First-principles data

Within DFT (r2SCAN), the (110) surface plane of tetragonal PtFeTi2 (space group P4/mmm, #123) (d_slab = 6.0 Å) is found to have a workfunction of 4.4 eV.
The (100) surface plane of tetragonal Al8Cu (space group I4/mmm, #139) (d_slab = 8.4 Å) was studied in hybrid DFT (HSE06), where its workfunction equals 3.8 eV.
Within DFT-PBEsol, the (001) surface plane of tetragonal Ag2Mg4Sr (space group P42/mnm, #136) (d_slab = 11.4 Å) is found to have a workfunction of 3.6 eV.
A (100) film of BaAgSb (about 7 Å thick (on the ordered crystal's own axes), with Cu for the outermost Ag) was studied in HISS (remark: doubtful: this k-mesh is coarse for a metal), where its workfunction equals 3.5 eV.
Within DFT-PBEsol, the (100) surface plane of monoclinic Pd7Ti3 (space group C2/m, #12) (d_slab = 13.7 Å) is found to have a workfunction of 3.6 eV.
The (10-10) surface plane of hexagonal WV2 (space group P63/mmc, #194) (d_slab = 4.2 Å) was studied in DFT (LDA), where its workfunction equals 4.6 eV.
The (100) surface plane of tetragonal Mo8W (space group I4/mmm, #139) (d_slab = 9.4 Å) was studied in hybrid DFT (HSE06), where its workfunction equals 3.6 eV.
Within DFT-PBEsol, the (010) surface plane of orthorhombic Ni2La3Ge2 (space group Immm, #71) (d_slab = 8.6 Å) is found to have a workfunction of 2.7 eV.
The (100) surface plane of monoclinic AlAg2Co3 (space group C2/m, #12) (d_slab = 12.2 Å) was studied in DFT-PBEsol, where its workfunction equals 4.3 eV.
The (100) surface plane of tetragonal PtRh2 (space group I4/mmm, #139) (d_slab = 6.8 Å) was studied in r²SCAN+SOC, where its workfunction equals 4.7 eV.
The (010) surface plane of monoclinic CuI2Br (space group P21/m, #11) (d_slab = 11.9 Å) was studied in DFT (r2SCAN) (remark: doubtful: a missing or small moment may come from starting with too little spin, or none), where its workfunction equals 6.6 eV.
The (0001) surface plane of trigonal AlTaSi (space group P3212, #153) (d_slab = 6.7 Å) was studied in hybrid DFT (HSE06), where its workfunction equals 3.9 eV.
The (101) surface of YB2C2 (space group I4/mcm) (6.4 Å film) was studied in hybrid DFT (HSE06), where its workfunction equals 2.9 eV.
Within BEEF-vdW, the (101) surface of PtSn4 (space group P4/nbm) (8.5 Å film) is found to have a workfunction of 4.3 eV. Experimentally, PtSn4 (orthorhombic PtSn4, Ccce) has a work function of 4.7 eV (film, (010) face, photoemission secondary electron cut-off).
Within hybrid DFT (HSE06), a (100)-cut slab of CoCeGe3 (ca. 11 Å thick) is found to have a workfunction of 4.1 eV.
Within DFT (r2SCAN), the (11-20) surface plane of hexagonal BiTi4N2S (space group P-6m2, #187) (d_slab = 4.8 Å) is found to have a workfunction of 3.8 eV.